Compound, Symmetry, Case, Method, Cell volume per atom [Å³/atom], measured
fcc palladium, -, -, PBEsol, 14.6, volume 14.75 Å³/atom (diffraction)
YRu3SnSi, P-6m2, +3.6% biaxial strain in the (0001) plane, PBE, 18.8, -
ordered Ge₀.₂₅Si₀.₇₅, Cmcm, -, PBEsol, 20.6, -
Cd2SeTe, R3m, +1% biaxial strain in the (0001) plane, bond-order (force field), 31.0, -
WGeSi, Fdd2, -, PBEsol, 14.2, -
L10 TiGa, -, -, r²SCAN, 15.4, -
PtNiTe₂, P-3m1, -0.75% strain applied along the [1-100] axis, PET-OMat-S (machine-learned potential), 20.3, -
Ta₃SbS₁₀, P4mm, -, PBEsol, 37.4, -
cubic diamond (carbon), -, -, PBEsol, 5.6, "volume 5.67 Å³/atom (283 K, diffraction)"
tetragonal Zr₂Fe, -, +1.5% strain applied along the [100] axis, PET-OMat-S (machine-learned potential), 18.8, unstrained Zr2Fe (I4/mcm): volume 19.01 Å³/atom (diffraction)
bismuth antimonide, P2/c, -1% biaxial strain parallel to (001), PBEsol, 31.7, -
ordered Mg₀.₂₅Zn₀.₇₅O, P3m1, +2.4% biaxial strain parallel to (11-20), PBEsol, 12.1, -
wurtzite cadmium sulfide, -, -, r2SCAN+D3(BJ), 25.0, volume 25.12 Å³/atom (diffraction)
2H-tungsten diselenide, -, at 1 GPa, LDA, 19.2, WSe2 (P63/mmc) at ambient pressure: volume 20.26 Å³/atom (diffraction)
ordered W₀.₅Mo₀.₅N, Pmm2, -2% biaxial strain parallel to (100), optB86b-vdW, 9.9, -
lithium thiogallate, P3m1, -, PBE, 20.8, LiGaS2 (Pna21): volume 19.90 Å³/atom (diffraction)
CsSb₂Se₆, Fd-3m, at 3 GPa, PBE, 32.0, -
SnP3, R-3m, +4.5% uniaxial strain along [0001], r²SCAN, 21.8, unstrained SnP3 (R-3m): volume 20.65 Å³/atom (diffraction)
AuAgCd₂, Pmm2, -, PBEsol, 18.2, AuAgCd2 (Fm-3m): volume 18.35 Å³/atom (diffraction)
gamma-copper(I) iodide, F-43m, at 4 GPa, PBE+D3, 26.1, CuI (F-43m) at ambient pressure: volume 29.08 Å³/atom (diffraction)
YSc₂InN₄, P2/m, -, PBEsol, 12.3, -
Nd₂Ni₃SiGe₄, Ibam, -, PBE, 17.1, -
FePdB₂, Amm2, -1.2% biaxial strain parallel to (001), PBE, 9.3, -
stannite copper manganese tin selenide, -, -, PBEsol, 22.9, -